DFT results

Task: estimate the r2SCANh result for Zn16Si16N31H in P1.
Answer: average volume per atom 10.3 Å³/atom

Q: What does r2SCAN+U give for Bi2Mg6O9 in Aem2?
A: The average volume per atom is 11.7 Å³/atom.

Q: What does r2SCAN meta-GGA give for NbGaAlGe in I-4m2?
A: The average volume per atom is 15.9 Å³/atom.

Task: estimate the r2SCAN meta-GGA result for YOsIr in R-3m.
Answer: average volume per atom 17.9 Å³/atom

Q: What does r2SCAN meta-GGA give for ordered V2W0.5Mo1.5O11 in Cc?
A: The average volume per atom is 13.1 Å³/atom.

Task: estimate the r2SCAN meta-GGA result for LiMgNi2Al3 in I4mm.
Answer: average volume per atom 14.2 Å³/atom

Task: estimate the r2SCAN meta-GGA result for Bi2O3 (bismuth oxide) in P42/n.
Answer: average volume per atom 17.1 Å³/atom
In the lab, Bi2O3 (P-421c) shows a volume of 16.88 Å³/atom (diffraction).

Q: What does r2SCAN meta-GGA give for Ag2Mg29GeO32 in Cmmm?
A: The average volume per atom is 9.6 Å³/atom.

Task: estimate the r2SCAN+rVV10 result for CaIr2B2 in Fddd.
Answer: average volume per atom 14.5 Å³/atom
Experimentally, it has a volume of 14.59 Å³/atom (diffraction).

Q: What does r2SCAN meta-GGA give for Ga3AlP4 in P-43m?
A: The average volume per atom is 20.3 Å³/atom.

Q: What does r2SCAN+rVV10 give for sulvanite-type copper vanadium telluride in P-43m?
A: The average volume per atom is 25.0 Å³/atom.

Task: estimate the r2SCAN+rVV10 result for ZrW2O8 (zirconium tungstate) in P21/m.
Answer: average volume per atom 13.6 Å³/atom
Experimentally, ZrW2O8 (P213) has a volume of 17.44 Å³/atom (diffraction).

Q: What does GGA-PBEsol give for Y2Pd6B in R-3m?
A: The average volume per atom is 15.8 Å³/atom.

Q: What does r2SCAN+rVV10 give for Rb8Hg4InVSi2Te16 in P-42m?
A: The average volume per atom is 34.8 Å³/atom.

Task: estimate the r2SCAN meta-GGA result for SrNi2Al3 in Cmcm.
Answer: average volume per atom 17.3 Å³/atom

Q: What does r2SCAN+rVV10 give for Cd3TeSeS in P63mc?
A: The average volume per atom is 29.2 Å³/atom.